Simulation summary

We ran rev-vdW-DF2 on the Cs-Au compound CsAu3 (P-62m) and found that its V/N is 31.9 Å³/atom.
We ran r2SCAN on the Co-Ni compound CoNi4 (I4/m) and found that its maximum atomic magnetic moment μ_max is 2.01 μB, its volume magnetization μ_0M is 1.05 T, its spin polarization ratio at the Fermi energy (absolute value) is 77 % and its ferromagnetic stabilization energy relative to the lowest competing magnetic order is 82 meV per magnetic atom. Experiment gives Ni0.8Co0.2 (alloy, fcc, Fm-3m) a saturation magnetisation of 0.91 T.
We ran HSE06 on MnMoO4 (manganese molybdate) (Cm) and found that its maximum atomic magnetic moment μ_max is 4.16 μB, its volume magnetization μ_0M is 0.00 T and its ferromagnetic stabilization energy relative to the lowest competing magnetic order is -16 meV per magnetic atom.
When Ge1 O5 Sc2 (C2/c) is calculated with r2SCAN, at 300 K with vibrations, the r2SCAN volume at 300 K including vibrational effects is 12.79 Å³/atom. In the lab, Ge1 O5 Sc2 (C2/c) shows a volume of 12.69 Å³/atom (diffraction).
When B1 O3 P1 (R3) is calculated with G0W0@r2SCAN, the calculated smallest direct gap from G0W0 with spin-orbit coupling is 7.79 eV and the calculated G₀W₀+SOC gap difference E_g(direct) − E_g(fundamental) is 0.61 eV.
When Hf2AlN MAX phase is calculated with r2SCAN, the calculated band gap E_g is 0.00 eV.
We ran r2SCAN on the magnesium rhodium palladium antimonide MgRhPdSb (P4/nmm) and found that its formation energy per atom is -0.55 eV per atom.
We ran PBEsol on MgTi2WN4 (P63/mmc) (wavelength: 633, thickness: 10) and found that its minimum plasma energy over polarizations is 3.33 eV, its second-largest principal plasma energy ħω_p as a fraction of the largest is 1, its optical reflectance for 633 nm light is 37 %, its plasmonic FOM (−Re ε/Im ε) at 633 nm is 0.00, its CIELAB lightness is 61 and its a* (+ red, − green) is 8.
When the calcium lanthanum neodymium oxide Ca2LaNdO4 (Imma) is calculated with r2SCAN, the V/N is 15.1 Å³/atom.
When SiS (silicon monosulfide) (Pnma) is calculated with HSE06, the calculated band gap E_g is 0.36 eV.
When half-Heusler MgAuSn is calculated with PBEsol, the bulk modulus is 78 GPa.
We ran r2SCAN on the sodium beryllium aluminum oxide NaBe2AlO4 (R-3m) and found that its bulk modulus is 178 GPa.
When Hg4Ga2Te6IBr (P1) is calculated with r2SCAN+rVV10, the D_calc is 6.75 g/cm3, the energy above the convex hull of competing phases is 35 meV atom⁻¹ and the cohesive energy is 2.24 eV per atom.
When InGe2P (Pmn21) is calculated with r2SCAN, of the electrons alone, at long wavelengths, the birefringence is 0.031 and the index of refraction is 3.674.
We ran r2SCAN+rVV10 on Br2 Mg3 Te2 (P-3m1) and found that its formation energy per atom is -1.04 eV per atom.
When ThTiO4 (I41/amd) is calculated with r2SCAN+U, the calculated band gap E_g is 4.42 eV.
We ran r2SCAN on Al1 Be1 N1 O3 Si1 (Pm) and found that its formation energy per atom is -2.63 eV per atom.
We ran r2SCAN+rVV10 on 2H-tungsten disulfide (P6_3/mmc) and found that its D_calc is 7.58 g/cm3, its energy above the convex hull of competing phases is -916 meV atom⁻¹ and its cohesive energy is 5.77 eV per atom. When it is measured, the density is 7.4 g/cm³ and the cohesive energy is 5.71 eV per atom (heats of formation).
When KBa3Bi3SnO12 (R-3m) is calculated with r2SCAN+rVV10, the difference in %R between polarizations (λ = 555 nm) is 1 points.
We ran r2SCANh on the scandium niobium oxide ScNb3O6 (P6_3/mcm) and found that its net spin moment is 0.00 μB/atom.
We ran HSE06 on the magnesium palladium oxide MgPd3O7 (R-3) and found that its calculated band gap E_g is 2.91 eV.
When the magnesium palladium fluoride MgPdF6 (R-3) (gap: HSE06, wavelength: 193, period: 100, width: 30, height: 150) is calculated with Meep, on r2SCAN with the gap of HSE06, the extinction ratio of the wire grid at 193 nm is 27.6 dB and the TM transmittance of the wire-grid polarizer at 193 nm is 29 %.
We ran a thermal average over PBEsol's bands (fitted to HSE06's, with spin-orbit coupling) on B1 C2 N1 (R3m) (carriers: holes) and found that its hole conductivity effective mass (HSE06 bands) is 0.455 m0.
When full-Heusler Ru2ZrSn (temperature: 300) is calculated with Boltzmann equation in r2SCAN (remark: without scattering by electrons), the lattice thermal conductivity (κ_xx + κ_yy + κ_zz)/3 at 300 K in r2SCAN is 27.0 W/m-K, the lattice contribution to the thermal conductivity along the least conducting axis at 300 K, calculated by solving the BTE with the r²SCAN functional is 26.97 W/m-K and the lattice thermal conductivity anisotropy ratio κ_max/κ_min at 300 K (BTE, r2SCAN) is 1.00.